Task: estimate the GGA-PBE result for Ge3Sn5 (space group Cm).
Answer: average volume per atom 33.5 Å3/atom

Q: What does r²SCAN give for HfTiO4 (space group I41/a)?
A: The average volume per atom is 10.6 Å3/atom.

Task: estimate the MACE-MPA-0 (machine-learned potential) result for CaGa4 (space group C2/m).
Answer: average volume per atom 20.5 Å3/atom

Task: estimate the SevenNet-0 (machine-learned potential) result for ZrTiO4 (zirconium titanate) (space group C2/m).
Answer: average volume per atom 13.8 Å3/atom

Q: What does GGA-PBEsol give for NbCoPb (space group F-43m)?
A: The average volume per atom is 17.8 Å3/atom.

Task: estimate the GGA-PBE result for Ga2NP (space group P3m1).
Answer: average volume per atom 16.1 Å3/atom

Task: estimate the GGA-PBEsol result for LuIn3Al4O12 (space group R3).
Answer: average volume per atom 10.2 Å3/atom

Q: What does GGA-PBEsol give for YInN2 (space group P4/mmm)?
A: The average volume per atom is 13.6 Å3/atom.

Task: estimate the GGA-PBEsol result for beta-zinc pyrovanadate.
Answer: average volume per atom 12.0 Å3/atom
In the lab, Zn2V2O7 (C2/m) shows a volume of 12.71 Å³/atom (diffraction).

Task: estimate the PET-MAD-S 1.6 (machine-learned potential) result for Si5Ge2CSn2 (space group Imm2).
Answer: average volume per atom 20.9 Å3/atom

Task: estimate the GGA-PBEsol result for NaLiTa2O6 (space group R3).
Answer: average volume per atom 11.3 Å3/atom

Task: estimate the GGA-PBE result for La2Ni4Si3Ge (space group Amm2).
Answer: average volume per atom 16.9 Å3/atom